First-principles data

PET-OMAD-S (machine-learned potential) predicts that LaCdGe (space group P6$_3$mc, #186) (remark: without LO-TO splitting) has a highest optical phonon frequency at Γ of 214 1/cm. In the lab, ZnTe (F-43m) shows a band gap of 2.3 eV (bulk). LDA gives ZnTe (space group F$\bar{4}$3m, #216) a calculated band gap E$_g$ of 1.27 eV. Experiment gives AgInO2 (3-layer polytype, R-3m) at ambient pressure a smallest direct gap of 3.0 eV (powder, diffuse reflectance). PBEsol gives delafossite AgInO$_2$ (space group R$\bar{3}$m, #166) (under 5 GPa) a calculated minimum vertical band gap of 1.107 eV. PBEsol predicts that Nb4Al2CN (space group P-3m1) (remark: without LO-TO splitting) has a highest optical phonon frequency at Γ of 660 1/cm. As measured, unstrained ZnS (β, F-43m) has a band gap of 3.6 eV (0 K). HSE06 predicts that sphalerite (ZnS) (+1% (001) biaxial strain) has a calculated band gap E$_g$ of 3.40 eV. r²SCAN predicts that LiAsCl6 (space group R-3) has a V/N of 22.6 Å³ per atom. PBEsol predicts that ordered Ga$_{0.5}$Al$_{0.5}$P$_{0.5}$Sb$_{0.5}$ (space group Pmm2, #25) (remark: without LO-TO splitting) has a highest optical phonon frequency at Γ of 398 1/cm. SCAN predicts that body-centered cubic K has a density of states within about 0.4 eV of the Fermi energy of 0.730 states/eV per atom. Experimentally, TiCu (P4/mmm) has a volume of 14.08 Å³/atom (diffraction). MACE-MPA-0 (machine-learned potential) predicts that δ-TiCu has a V/N of 14.4 Å³ per atom. Experiment gives Cu2O (Pn-3m) a highest zone-centre phonon of 605 cm⁻¹ (cuprite, single crystal, infrared reflectance with Kramers-Kronig transformation). PBEsol gives Cu2O (space group Pn-3m) (remark: without LO-TO splitting) a highest optical phonon frequency at Γ of 654 1/cm. Experimentally, unstrained C (P63/mmc) has a volume of 8.82 Å³/atom (diffraction). rev-vdW-DF2 predicts that hexagonal graphite (C) (+1.2% (0001) biaxial strain) has a V/N of 8.9 Å³ per atom. In experiments on unstrained SnO2 (cassiterite, P42/mnm), the density is 7 g/cm³ (synthetic). In experiments on unstrained SnO2 (tetragonal, P42/mnm), a = 4.738, c = 3.187 Å. PBEsol gives rutile SnO$_2$ (-0.5% uniaxial strain parallel to [001]) a cell parameter a of 4.782 Å, a unit-cell edge length c of 3.200 Å, a density of 6.839 g/cm^3, an average nearest-neighbour interatomic distance of 2.069 Å, a shortest O–neighbor distance in the first coordination shell of 2.069 Å and a maximum first-shell O–neighbour separation r$_{max}$ of 2.070 Å. LDA gives InAl2NAs2 (space group I-4m2) (+2% biaxial strain in the (001) plane) a total energy per atom referenced to zero strain of 6.131 meV/atom and an avg. in-plane stress (+ = tension) of 2.688 GPa. Experimentally, LiPd2Pb (Fm-3m) has a volume of 16.26 Å³/atom (diffraction). PBEsol gives LiPd$_2$Pb (space group Fm$\bar{3}$m, #225) a V/N of 16.2 Å³ per atom. PBE gives antifluorite Rb$_2$Se (space group Fm$\bar{3}$m, #225) ((001) in-plane biaxial strain of +2.4%, no out-of-plane cell relaxation) (remark: doubtful) a reciprocal of the direction-averaged inverse hole effective mass of 2.696 m₀. PBEsol gives galena (PbS) (+3% (001) biaxial strain) a total energy per atom referenced to zero strain of 20.42 meV/atom and an avg. in-plane stress (+ = tension) of 3.965 GPa.